Simulation summary

We ran PBEsol on a neutral O vacancy (next to 2 Hf and 2 Zn) in Zn2HfO4 in Imma (28-atom cell, from the pure elements) and found that its formation enthalpy is 5.31 eV.
In the lab, bulk MgGeO3 (Pbca) shows an optical gap of 5.68 eV (polycrystal, 295 K, diffuse reflectance). When the (10-11) surface plane of ilmenite-type MgGeO3 (4.1 Å film) is calculated with HSE06, the theoretical smallest direct gap is 4.726 eV.
When Nb substituting for La in rhombohedral LaAlO3 in R-3c (1 in 8) is calculated with PBEsol, the substitution energy is 6.59 eV.
We ran r²SCAN+rVV10 on the point defect Cr_Cu in chalcopyrite CuGaSe2 (1 in 8) and found that its cell spin magnetic moment is 4.999 μB and its highest spin moment of any atom is 3.946 μB.
In experiments on Cs2O (R-3m), the band gap is 2.0 eV (n-type). We ran PBE0@PBE on the (11-20) surface plane of anti-CdCl2-type Cs2O in R-3m (12.4 Å film) and found that its theoretical energy gap is 2.75 eV.
We ran r2SCAN on the (100) surface plane of orthorhombic Na5InO4 in Pmmn (11.0 Å film) and found that its EA is 2.20 eV.
We ran HSE06 on Ru substituting for Ag in chalcopyrite AgAlS2 in I-42d (1 in 10) and found that its substitution energy is 1.70 eV.
When N substituting for C (site 1 of 4) in SnSi5C4Ge2 in Pmm2 (1 in 16) is calculated with HSE06, the density of electronic states g(E) within roughly 0.4 eV on either side of the Fermi level is 0.085 states/eV per atom.
We ran PBEsol on the neutral point defect La_Au in cubic CaLaAuCu in F-43m (32-atom cell) and found that its density of electronic states g(E) within roughly 0.4 eV on either side of the Fermi level is 0.752 states/eV per atom.
We ran PBE0 on the point defect O_S in orthorhombic Cs2SeS2 in Cmc21 (1 in 12) and found that its theoretical width of the largest electronic gap close to EF is 2.759 eV and its theoretical electronic gap between occupied and empty levels is 2.759 eV.
We ran LDA on the neutral point defect O_i in monoclinic CaCdI4 in C2/m (36-atom cell) and found that its theoretical width of the largest electronic gap close to EF is 1.950 eV and its theoretical electronic gap between occupied and empty levels is 1.950 eV.
When the neutral point defect V_Au (next to 3 P) in hexagonal Sr2Au2PAs in P-6m2 (24-atom cell, from the pure elements) is calculated with SCAN+rVV10, the formation enthalpy is 1.12 eV.